Simulation summary

Rb₂PbBr₄ [Pbca]
functional: r2SCAN+rVV10
crystallographic density D_x: 4.25 g/cm³
ΔE vs. competing phases: 39 meV per atom
cohesive energy E_c: 3.10 eV/atom

ordered In₀.₅Al₀.₅Se(1 0 0) surface [I4/mcm]
functional: RPBE
remark: on (100), C next to Se, O to Al, at a higher saddle than the lowest, with the bond at 1.30 Å
transition-state energy E_TS for dissociative adsorption of CO₂ with the RPBE functional: 1.63 eV

Ca₆Bi₂S₉ [C2/c]
functional: r²SCAN
calculated smallest direct band-gap energy E_g,dir: 1.27 eV

CuZn₂ScO₄ [P3̄m1]
functional: HSE
calculated VBM–CBM gap: 2.8 eV

delafossite CuAlO2 [R-3m]
functional: r2SCANh
total magnetic moment per atom: 0.0 μB per atom

BiTi(PO₄)₃ [R3̄]
functional: r2SCAN+U+rVV10
shear modulus μ: 37 GPa
E: 93 GPa

SnTe [Ama2], (010) surface
functional: r2SCAN+rVV10
ionisation energy: 4.3 eV

NpNi4As2 [P42/mnm]
functional: r²SCAN
largest site-resolved magnetic moment: 3.49 μ_B
μ_0M_s: 0.00 T
abs((N_↑ − N_↓)/(N_↑ + N_↓)) at E_F: 0.00 %
energy change from FM to the most stable non-FM ordering: -30 meV per magnetic atom

Ta₈SbSe [Pmm2]
functional: r²SCAN
ΔH_f: -0.1 eV/atom

ordered SiSe₀.₅S₁.₅ [C2]
functional: HSE
calculated VBM–CBM gap: 2.4 eV

NaBeAs [P4/nmm]
functional: r²SCAN
shear modulus μ: 35 GPa
E: 85 GPa

Cu2GaS3 [Cc]
functional: r²SCAN
crystallographic density D_x: 4.46 g/cm³
ΔE vs. competing phases: -4 meV per atom
cohesive energy E_c: 3.83 eV/atom
density of states at the Fermi level: 0.50 per eV per atom

LiSn₂Te₃ [Immm]
functional: r2SCAN+rVV10
bulk elastic modulus: 41 GPa

ZrCuH [P4/nmm]
functional: r²SCAN
bulk elastic modulus: 137 GPa

YSiTe3 [P-1]
functional: r2SCAN+rVV10
bulk elastic modulus: 20 GPa

Ta₂₈Sb₅Se₄ [P4̄2m]
functional: r²SCAN
volume: 21 Å³ per atom

Hf2Cd2N [P-3m1]
functional: r²SCAN
bulk elastic modulus: 121 GPa

Li₂TbYTe₄ [P2/m]
functional: r2SCAN+rVV10
volume: 29 Å³ per atom

Si6O5(PO4)5 [P1]
functional: r²SCAN
volume: 12 Å³ per atom

ordered Cs₀.₅Li₀.₅GaTeSe [C2/m], temperature: 700, phases: crystal
functional: r2SCAN+rVV10
V_cryst (AIMD, 700 K): 33.16 Å³ per atom

nickel monoboride(1 0 1) surface [Pnma], non-spin-polarized
functional: r²SCAN
surface energy σ: 2.0 J/m²

Mg₂₅Al₂O₂₈ [R3̄m]
functional: r²SCAN
shear modulus μ: 119 GPa
E: 288 GPa

Hg₃(BF₄)AsS [P3m1]
functional: r2SCAN+rVV10
bulk elastic modulus: 24 GPa

Cu2Sb [P4/nmm]
functional: r²SCAN
calculated VBM–CBM gap: 0.0 eV
experiment: band gap = 0 eV (a metal, no gap)